## trigonal Sc$_{3}$HfSb$_{2}$C$_{2}$ (P3m1)
HSE06 results
remark: doubtful: it includes the strain energy of another functional's geometry
formation energy: -0.9 eV atom⁻¹

## tetragonal FeCo$_{3}$Sn$_{8}$ (P422)
BLYP results
electronic density of states near the Fermi level (within about 0.4 eV): 0.700 states/eV per atom

## rhombohedral Sr$_{2}$AgSb (R$\bar{3}$m)
r2SCAN results
remark: doubtful: the gap is so narrow that the bands may be inverted
electron effective mass m*: 0.16 m_e

## monoclinic KHS (potassium bisulfide) (P2$_{1}$/m)
HSE06 results
calculated direct band gap: 4.374 eV

## Mg6Zn2N (Fm-3m)
HSE06 results
lowest optical-branch frequency at the BZ center (negative for an imaginary mode): 77.87 cm-1

## tetragonal SrRhSn (P4/nmm), uniaxially strained by +1% along [110]
MACE-MPA-0 (machine-learned potential) results
remark: without LO-TO splitting
highest phonon wavenumber at q = 0 (without LO–TO splitting): 163 cm-1

## Cu3SbTe4 (I-42m)
r2SCAN+SOC results
calculated band gap: 0.0 eV

## K2Zn2AsSb (P-6m2)
GAM results
formation energy: -0.2 eV atom⁻¹

## ScMg3AlO6 (R3m)
PBEsol results
lowest optical-branch frequency at the BZ center (negative for an imaginary mode): 78.16 cm-1
mean electronic dielectric constant ε$_{∞}$: 3.429
mean long-wavelength refractive index: 1.852
birefringence n$_{∥}$ − n$_{⊥}$ relative to the optic axis: -0.089

## cubic Mg$_{4}$SiGeO$_{8}$ (F$\bar{4}$3m)
RS-DDH results
calculated band gap: 7.4 eV

## scheelite-type YVO4 (I41/a), -2% biaxial strain in the (100) plane
PBEsol results
volume per atom: 11 Å³ per atom
measured: unstrained YVO4 (I41/amd): volume = 13.28 Å³/atom (diffraction)

## ZrV4W (F-43m), at 9 GPa
HISS results
electronic density of states near the Fermi level (within about 0.2 eV): 0.914 states/eV per atom

## ZnGa2SnN4 (I-4)
mBJ results
calculated direct band gap: 1.795 eV

## tetragonal AgNi$_{7}$ (P4/mmm), in the unit cell of AgCu$_{7}$
PBEsol results
calculated band gap: 0.0 eV

## GeBi2SeTe3 (R3m), +3.6% biaxial strain in the (11-20) plane
BEEF-vdW results
energy relative to the unstrained structure: 10.78 meV per atom
average in-plane normal stress (+ tensile, − compressive): 1.296 GPa

## tetragonal Na$_{2}$BiH (I4mm)
PBEsol results
reciprocal of the direction-averaged inverse hole effective mass: 0.129 m_e

## tetragonal LaTeF (P4/nmm)
r2SCAN results
formation energy: -3.0 eV atom⁻¹

## SnGe2O6 (Ima2)
r2SCAN results
reciprocal of the direction-averaged inverse hole effective mass: 4.346 m_e

## rhombohedral SrNa$_{6}$F$_{8}$ (R$\bar{3}$), in the unit cell of SrAg$_{6}$F$_{8}$
r2SCAN+D3(BJ) results
mean electronic dielectric constant ε$_{∞}$: 1.819
mean long-wavelength refractive index: 1.349
birefringence n$_{∥}$ − n$_{⊥}$ relative to the optic axis: 0.010

## trigonal WReS$_{3}$Te (P3m1)
optB86b-vdW results
volume per atom: 19 Å³ per atom

## tetragonal NiPt$_{5}$Co$_{2}$ (I4/mmm)
OFR2 results
remark: doubtful: it includes the strain energy of another functional's geometry
Ni$_{3}$Co–Pt$_{3}$Co mixing energy (Pm$\bar{3}$m endmembers as reference): -10.55 meV per atom

## tetragonal Nb$_{2}$CuGe (P4/mmm)
HSEsol results
elastic stiffness constant C$_{13}$: 158.7 GPa
elastic stiffness constant C$_{33}$: 248.7 GPa
elastic stiffness constant C$_{44}$: 123.8 GPa
Poisson's ratio (Hill): 0.343

## triclinic NbN$_{2}$F$_{4}$ (P$\bar{1}$)
rVV10 results
calculated band gap: 0.0 eV

## monoclinic KAgAsCl$_{6}$ (C2)
HSE06 results
formation energy: -0.9 eV atom⁻¹

## tetragonal AgBS$_{2}$ (I$\bar{4}$2d)
SevenNet-l3i5 (machine-learned potential) results
remark: without LO-TO splitting
highest phonon wavenumber at q = 0 (without LO–TO splitting): 593 cm-1

## triclinic Cs$_{3}$RbH$_{4}$Se$_{4}$ (P1)
HSE06 results
formation energy: -0.8 eV atom⁻¹

## Al2PSb (R3m), -3% biaxial strain in the (10-10) plane
MS1 results
energy relative to the unstrained structure: 21.05 meV per atom
average in-plane normal stress (+ tensile, − compressive): -4.618 GPa

## monoclinic ZrTe$_{2}$S$_{6}$ (C2/m), -3% isotropic strain within the (001) plane
HSE06+D3(BJ) results
volume per atom: 22 Å³ per atom

## orthorhombic LaZnAl (Ima2)
r2SCAN results
remark: doubtful
resistivity ρ at 300 K: 65 micro-ohm cm

## orthorhombic Ga$_{2}$AlSb$_{3}$ (Pmm2)
LDA results
remark: doubtful: it includes the strain energy of another functional's geometry
formation energy: -0.1 eV atom⁻¹

## cubic ZnTe (zinc telluride) (F$\bar{4}$3m), shear strain of +4.5% between the [001] and [110] directions
PBEsol results
energy relative to the unstrained structure: 5.693 meV per atom
shear stress: 1.454 GPa

## α-Sn (Fd-3m), +4.5% shear strain between [110] and [001]
TPSS results
electronic density of states near the Fermi level (within about 0.2 eV): 0.082 states/eV per atom
energy relative to the unstrained structure: 5.444 meV per atom
shear stress: 1.139 GPa